Computed values

Calculations on rhombohedral KTaBr3Cl3 (R3m, No. 160) with HSEsol yield a volume of 34 Å³ per atom.
Calculations on orthorhombic Mg2CoO3 (Immm, No. 71) with r2SCAN+U yield a theoretical band gap of 3.2 eV.
With a learned potential, which relaxed it where DFT didn't, we obtain for cubic LiTbAl6 (Fm-3m, No. 225) a volume, as a learned potential alone relaxes it of 17.93 Å³ per atom, a formation energy, as a learned potential alone relaxes it of -0.239 eV per atom and an energy above rivals, as a learned potential alone relaxes it of 42 meV per atom.
Calculations on tetragonal Mg2NCl (I-42d, No. 122) with r²SCAN yield a volume of 18 Å³ per atom.
Calculations on orthorhombic Cu2SiS3 (Cmc2_1, No. 36) with r2SCANh yield a volume of 18 Å³ per atom.
Calculations on Mg2PtO4 (Cmmm) with DD-r2SCANH with spin-orbit coupling yield an excess of the least direct gap over the band gap by DD-r2SCANH of 0.00 eV.
Calculations on cubic TiO (Fm-3m, No. 225) with PBE yield a volume of 10 Å³ per atom. As measured, it has a volume of 9.89 Å³/atom (diffraction).
With PBE, we obtain for B2 TiPt (Pm-3m) a formation energy of -0.8 eV per atom.
With r²SCAN, we obtain for hexagonal Sr2MnSiF2 (P6_3/mmc, No. 194) a net magnetic moment of 0.0 μB per atom.
With r²SCAN, we obtain for cubic TbPd4Cd3 (Im-3m, No. 229) (remark: 4f moments left out) a net magnetic moment of 0.0 μB per atom.
With r2SCAN+D4, we obtain for orthorhombic Bi2O3 (Pnma, No. 62) a volume of 17 Å³ per atom. Experimentally, Bi2O3 (P-421c) has a volume of 16.88 Å³/atom (diffraction).
With r²SCAN, we obtain for rhombohedral KRh3PbS2 (R-3m, No. 166) a volume of 23 Å³ per atom.
With r²SCAN, we obtain for monoclinic Ba2TaO3(BO3) (P2_1/m, No. 11) a volume of 16 Å³ per atom.
Calculations on PbLuO2Cl (P21/m) with HSE06 yield a formation energy of -2.4 eV per atom.
Calculations on orthorhombic Cr4BeB3 (Imm2, No. 44) (no spin) with PBE yield a density of 6.03 g/cm³, a cohesive energy of 5.28 eV/atom and a states at Fermi level of 0.54 per eV per atom.
With PBE, we obtain for rhombohedral Mn3FeP4 (R3, No. 146) a density of 6.26 g/cm³, an energy above competing phases of 153 meV/atom, a cohesive energy of 4.29 eV/atom and a states at Fermi level of 0.81 per eV per atom.
Calculations on orthorhombic W2Co2SiP (Cmcm, No. 63) with r²SCAN yield a bulk modulus of 305 GPa.
With r2SCAN+rVV10, we obtain for BaLaNiO4 (I4mm) (remark: the magnetic order is undecided) a largest atomic moment of 1.02 μB, a magnetisation of 0.00 T, a size of the spin polarisation at Fermi level of 0.0 % and a lead of parallel spins over the best other order of -2 meV per magnetic atom.
With r²SCAN, we obtain for NaYO2 (I41/amd) a formation energy of -3.0 eV per atom.
Calculations on Mn4CrS5 (Cmc21) with r²SCAN yield a net magnetic moment of 0.1 μB per atom.
Calculations on CaSnSiO5 (C2/c) with PBE yield a density of 4.37 g/cm³, an energy above competing phases of 8 meV/atom and a cohesive energy of 5.64 eV/atom. As measured, it has a density of 4.3 g/cm³ (malayaite).
With r²SCAN, we obtain for tetragonal Be4NpN4 (I4/m, No. 87) a volume of 8 Å³ per atom.
Calculations on NaBiS2 (R-3m) with r2SCAN+rVV10 yield a net magnetic moment of 0.0 μB per atom.
Calculations on tetragonal Ti2CO (P4/mmm, No. 123) (no spin) with PBE yield a density of 5.16 g/cm³, a cohesive energy of 7.06 eV/atom and a states at Fermi level of 0.45 per eV per atom.